Computed values

Crystal & Space group & System & Method & Remark & Result & experiment \\
\hline
Zr3Si3N8 & No. 146 & +2.4% biaxial strain in the (0001) plane & PET-OMAD-S (machine-learned potential) & - & cell volume per atom 12.1 Å^3/atom & - \\
Y2O3 & No. 167 & -1.6% biaxial strain in the (11-20) plane & PBE & - & CBM effective mass 0.52 m_0 & - \\
TiWCo6 & P4/mmm & +2.25% biaxial strain in the (001) plane, other dimensions held & PBE & - & avg. NN distance r_NN 2.554 angstrom; minimum distance from Ti to its nearest neighbors 2.574 angstrom; maximum first-shell bond length around titanium 2.586 angstrom & - \\
Pt10AuAlP2 & No. 47 & - & MACE-MPA-0 (machine-learned potential) & - & ΔE_f -0.41 eV atom⁻¹ & - \\
WC-type NbN & P-6m2 & at 3 GPa & r2SCAN & - & lattice parameter a 2.943 angstrom; lattice parameter c 2.869 angstrom; crystal density 8.247 g/cm³; avg. NN distance r_NN 2.224 angstrom; minimum distance from N to its nearest neighbors 2.224 angstrom; maximum first-shell bond length around nitrogen 2.224 angstrom & NbN (WC type, P-6m2) at ambient pressure: a = 2.95, c = 2.772 Å (N-deficient, NbN0.80-NbN0.90); NbN (cubic, Fm-3m) at ambient pressure: density 8.47 g/cm³ (298 K) \\
CdSnSTe & No. 156 & on the lattice of CdHgSTe & PBE & doubtful & density of states within about 0.2 eV of the Fermi energy 0.090 states/eV per atom & - \\
face-centered cubic Rh & - & at 5 GPa & PBE & - & cell volume per atom 13.8 Å^3/atom & Rh (Fm-3m) at ambient pressure: volume 13.75 Å³/atom (diffraction) \\
VCuBr2F & No. 10 & at 10 GPa & PBEsol & - & cell volume per atom 16.8 Å^3/atom & - \\
W4S5Se3 & No. 6 & Pm order with 35% unlike pairs & PBEsol & doubtful: it includes the strain energy of another functional's geometry & ΔE_f -0.78 eV atom⁻¹ & - \\
AlB5N6 & No. 189 & +1.5% uniaxial strain along [1-100] & GFN1-xTB (tight binding) & doubtful & hole effective mass (harmonic mean over directions) 1.484 m_0 & - \\
Hf2ZrNbN4 & P-6m2 & - & PET-MAD-S 1.6 (machine-learned potential) & - & G_VRH 178.1 GPa; E_VRH 424.9 GPa; elastic constant C11 480.4 GPa; elastic constant C12 117.2 GPa; elastic constant C13 86.98 GPa; elastic constant C33 535.8 GPa & - \\
B2Al2P3As & Amm2 & - & PBEsol & - & calculated band gap 0.35 eV & - \\